DFT results

Crystal, Symmetry, Case, Functional, Remark, V/N [Å³/atom], measured
ordered AlAs0.25P0.75, P3m1, -, DFT-LDA, -, 20.6, -
Cu1 Lu1 Se3 Sr1, Cmcm, -, HSE, -, 24.0, -
CsIF2, P63/mmc, -, HSE, -, 34.3, -
Ba1 Ga1 Hg1 Zn2, Imm2, pressurized to 2 GPa, MACE-MPA-0 (machine-learned potential), -, 23.3, -
BaHfV2O8, P-3m1, -, r²SCAN, -, 16.5, -
MgCd5S4Se2, Cm, -, PET-OMat-S (machine-learned potential), -, 26.9, -
Al6 Sc1 Y1, P-6m2, -, PET-OMat-S (machine-learned potential), -, 18.6, -
Au1 Ca1 Pt1 Sr1, C2, -, GGA-PBEsol, -, 25.1, -
Nb1 Pd1 Pt1 Ru1, Pmmm, -, GGA-PBEsol, -, 14.8, -
HfRuNiZn, Pmmm, -, PET-OMat-S (machine-learned potential), -, 14.6, -
Ag2 O4 Si1 Zn1, Pc, -, SG4, -, 12.8, volume = 12.98 Å³/atom (diffraction)
Ag2Ga2STe3, C2, at 1.5 GPa, PET-MAD-S 1.6 (machine-learned potential), -, 27.2, -
ordered CuScS1.5Te0.5, C2, -, r2SCAN+SOC, -, 19.8, -
Ag1 Be1 Na1 Se4 Si1, I-4, -0.8% uniaxial strain parallel to [110], MACE-MPA-0+D3(BJ) (machine-learned potential), -, 21.8, -
Hf1 Nb1 Ti1 Zn1, P4mm, -, GGA-PBEsol, -, 17.2, -
sodium ozonide (NaO3), P2_1, -0.5% uniaxial strain parallel to [001], HSE, doubtful: it relaxed to a cell whose proportions differ from the given one's by over 8%, 13.5, unstrained NaO3 (Imm2): volume = 13.33 Å³/atom (diffraction)